Calculated properties

## La<sub>4</sub>NS<sub>3</sub>Cl<sub>3</sub> in P6<sub>3</sub>mc, No. 186
DFT (r2SCAN) results
remark: without LO-TO splitting
ω<sub>max</sub>(Γ): 472 1/cm

## Mg(ClO4)2 in P21/c
DFT (r2SCAN) results
remark: without LO-TO splitting
ω<sub>max</sub>(Γ): 1286 1/cm

## AgPdRhO<sub>4</sub> in Imma, No. 74
DFT (r2SCAN) results
remark: without LO-TO splitting
ω<sub>max</sub>(Γ): 607 1/cm

## HfPdGa in P-62c
DFT (r2SCAN) results
remark: without LO-TO splitting
ω<sub>max</sub>(Γ): 235 1/cm

## monoclinic Sr<sub>2</sub>ZnWO<sub>6</sub>
DFT (r2SCAN) results
remark: without LO-TO splitting
ω<sub>max</sub>(Γ): 840 1/cm
experiment: highest zone-centre phonon = 855 cm⁻¹ (powder, Raman)

## La<sub>3</sub>Si<sub>2</sub>O<sub>8</sub>Cl in C2/c, No. 15
DFT (r2SCAN) results
remark: without LO-TO splitting
ω<sub>max</sub>(Γ): 1018 1/cm

## LaGaOS<sub>2</sub> in Pca2<sub>1</sub>, No. 29
DFT (r2SCAN) results
remark: without LO-TO splitting
ω<sub>max</sub>(Γ): 513 1/cm

## Mg2(SO3)(SO4) in P-1
DFT (r2SCAN) results
remark: without LO-TO splitting
ω<sub>max</sub>(Γ): 1255 1/cm

## Sr2YInS5 in Cmc21
DFT (r2SCAN) results
remark: without LO-TO splitting
ω<sub>max</sub>(Γ): 369 1/cm

## Ni<sub>2</sub>NbSn in Fm-3m, No. 225
DFT (r2SCAN) results
remark: has imaginary modes; without LO-TO splitting
ω<sub>max</sub>(Γ): 188 1/cm

## Bi2MgTe4 in R-3m
r²SCAN+rVV10 results
remark: without LO-TO splitting
ω<sub>max</sub>(Γ): 214 1/cm

## SrAlRuO<sub>6</sub> in P312, No. 149
DFT (r2SCAN) results
remark: without LO-TO splitting
ω<sub>max</sub>(Γ): 746 1/cm

## NbVF<sub>6</sub> in Fm-3m, No. 225
r²SCAN+U results
remark: has imaginary modes; without LO-TO splitting
ω<sub>max</sub>(Γ): 604 1/cm

## RhSbSe4 in C2/m
r²SCAN+rVV10 results
remark: without LO-TO splitting
ω<sub>max</sub>(Γ): 261 1/cm

## Li<sub>2</sub>IrF<sub>6</sub> in P4<sub>2</sub>/mnm, No. 136
DFT (r2SCAN) results
remark: has imaginary modes; without LO-TO splitting
ω<sub>max</sub>(Γ): 622 1/cm

## K<sub>2</sub>CaZrSe<sub>4</sub> in P2/m, No. 10
r²SCAN+rVV10 results
remark: without LO-TO splitting
ω<sub>max</sub>(Γ): 244 1/cm